DFT results

Ag2CrO4 in I-42m | r²SCAN | calculated band gap: 1.18 eV; vs experimental value: Ag2CrO4 (orthorhombic, Pnma): band gap = 1.69 eV (powder, 300 K, UV-vis diffuse reflectance)
LaY5Au4 in P4/mmm | r²SCAN | interband ε2 (3 eV): 6.4 | interband ε2 (5 eV): 5.6
V12Cr in R-3m | r²SCAN | mean Bader basin volume (V): 13.5 Å³ | mean Bader basin volume (Cr): 15.2 Å³
EuRu2Si2 in I4/mmm | r²SCAN | bulk modulus: 113 GPa
AuInGa2 in P21/m | r²SCAN | electrons per atom (filled shells, Au 5d): 9.5 | band centre from the Fermi level (filled shells, Au 5d): -5.47 eV | electrons per atom (filled shells, In 5s): 1.2 | band centre from the Fermi level (filled shells, In 5s): -5.07 eV | electrons per atom (filled shells, In 5p): 1.8 | band centre from the Fermi level (filled shells, In 5p): -4.17 eV
YMnFe4 in F-43m | r²SCAN | nearest neighbours (Fe–Fe): 2.51 Å | nearest neighbours (Mn–Fe): 2.94 Å | nearest neighbours (Y–Fe): 2.95 Å
CsYbCl3 in Pm-3m | r2SCAN+rVV10 | distance to the next valence band: 0.00 eV
CuPdO3 in Cmmm | r²SCAN (remark: elastically unstable) | density: 6.84 g/cm³
AuCrGeS3 in Cmcm | r²SCAN | electrons per atom (filled shells, Au 5d): 9.5 | band centre from the valence band top (filled shells, Au 5d): -4.05 eV | electrons per atom (filled shells, Cr 3d): 4.7 | band centre from the valence band top (filled shells, Cr 3d): -2.59 eV | electrons per atom (filled shells, Ge 4s): 1.8 | band centre from the valence band top (filled shells, Ge 4s): -7.09 eV
RbNaAgP in P21/m | r2SCAN+SOC | r2SCAN gap with the coupling: 1.19 eV
BaMgRhGa2 in P4/mmm | r²SCAN | field gradient Vzz (Ba): -0.12 ×10²¹ V/m² | field gradient's asymmetry (Ba): 0.00 | quadrupole coupling size (Ba): 0.697 MHz | highest NQR line (Ba): 0.349 MHz | field gradient Vzz (Mg): -4.23 ×10²¹ V/m² | field gradient's asymmetry (Mg): 0.00
Y6InAl5 in Immm | r²SCAN | interband ε2 (3 eV): 15 | interband ε2 (5 eV): 4.1